Computed values

compound	symmetry	case	functional	calculated bandgap energy [eV]	expt.
RhNi3	Pm-3m	(111) surface, 4.1 Å film	r2SCAN	0.00	-
CaLa₂O₆Zr	R-3	(11-20) surface, slab thickness = 8.9 Å	HISS+SOC	5.31	-
AsHfPZr	P-3m1	(11-20) surface, slab thickness = 9.2 Å	vdW-DF3-opt2	0.00	-
GaTe	R-3m	-	HISS	1.08	GaTe (monoclinic layered, C2/m): band gap = 1.66 eV (photoluminescence)